Computed values

Formula & Symmetry & System & Method & Result & lab value \\
\hline
Mn2AlB2 MAB phase & Cmmm & +2.4% biaxial strain in the (001) plane, other dimensions held & r2SCAN & DOS within ~0.2 eV of E$_F$ 0.748 states/eV per atom; spin polarisation near the Fermi level -43.07 %; highest spin magnetic moment among all atomic sites 2.232 Bohr magnetons; strain-induced change in total energy 33.83 meV/atom; average in-plane stress (tensile positive) -2.587 GPa & unstrained Mn2AlB2 (Cmmm): ordered moment = 0.71 μB (for Mn, at 1.6 K, by neutron diffraction) \\
LiSr$_2$AuO$_4$ & P4/mmm, tetragonal & - & SevenNet-l3i5 (machine-learned potential) & elastic stiffness c44 29.35 GPa; polycrystalline Poisson's ratio ν (Hill average) 0.265; speed of sound (longitudinal, polycrystalline) 4.627 km/s; polycrystalline shear wave velocity 2.616 km/s; Debye temperature (elastic) 355.6 K & - \\
HfPd & P4/nmm, tetragonal & +3% biaxial strain in the (110) plane, other dimensions held & PBEsol & DOS within ~0.2 eV of E$_F$ 0.938 states/eV per atom; mean magnitude of the group velocity on the Fermi surface 2.392 10⁵ m/s; strain-induced change in total energy 31.48 meV/atom; average in-plane stress (tensile positive) 9.206 GPa & - \\
WIrO$_4$ & Cmmm, orthorhombic & -1% biaxial strain in the (100) plane & PBEsol & volume 10.8 Å3/atom & - \\
PbSnO$_3$ & I4/mcm, tetragonal & - & PBEsol & volume 13.5 Å3/atom & PbSnO3 (Fd-3m): volume = 15.39 Å³/atom (diffraction) \\
K$_2$NaZrOF$_5$ & I4mm, tetragonal & - & PBEsol & theoretical bandgap energy 5.04 eV & - \\
K$_2$LiScBr$_6$ & I4/m, tetragonal & - & r2SCAN & volume 29.6 Å3/atom & - \\
MgZr$_3$C$_2$ & P6$_3$/mmc, hexagonal & - & rSCAN & DOS within ~0.4 eV of E$_F$ 0.517 states/eV per atom & - \\